formula; space group; system; functional; remark; result; measured
LaGaAl2O6; R3, #146; -; MACE-MPA-0+D3(BJ) (machine-learned potential); -; volume 10 Å³/atom; -
ZnS; P3m1; -; HSE06@PBE; -; calculated band gap 3.3 eV; ZnS (phase not stated): band gap 3.68 eV (300 K)
ordered Hf0.5Zr0.5O2; P2_1/c, #14; -; DFT (PBE); doubtful: it includes the strain energy of another functional's geometry; energy of formation -3.5 eV/atom; -
ordered W0.5Mo0.5SeTe; P3m1, #156; under biaxial strain of +3% in the (0001) plane, other dimensions fixed; DFT-LDA; -; calculated band gap 0.3 eV; -
AsSbSeTe2; P2_1/m, #11; -; DFT-LDA; -; volume 28 Å³/atom; -
Cs2PbO3; Cmc2_1, #36; +2% [001] uniaxial strain; DFT (PBE); -; "energy relative to the unstrained cell 2.000 meV/atom; uniaxial stress, positive in tension 1.435 GPa"; -
TiTaCo6; P4/mmm, #123; -; PET-OMat-S (machine-learned potential); -; bulk modulus 209 GPa; -
2H-WSe2; P63/mmc; -; DFT-LDA; without LO-TO splitting; top optical phonon 310 cm-1; highest zone-centre phonon 310 cm⁻¹ (resonant Raman scattering)
cubic perovskite SrTiO3; -; at a pressure of 3 GPa; GW (G0W0@PBE); -; calculated band gap 3.3 eV; SrTiO3 (Pm-3m) at ambient pressure: band gap 3.2 eV (powder, photoelectrochemical photocurrent spectrum)
ScMn2Sb2; P-3m1; -; PET-OMat-S (machine-learned potential); -; "elastic constant C44 11.46 GPa; Poisson's ratio (Hill average) 0.319; longitudinal speed of sound in a polycrystal 3.135 km/s; transverse speed of sound in a polycrystal 1.615 km/s; elastic Debye temperature 190.5 K"; -
InGa2P3; P3m1, #156; under biaxial strain of +1.5% in the (0001) plane; HSE06@PBE; -; calculated band gap 1.7 eV; -
Li2MgMnPd4; R-3m, #166; -; SCAN; -; net moment 0.6 μB/atom; -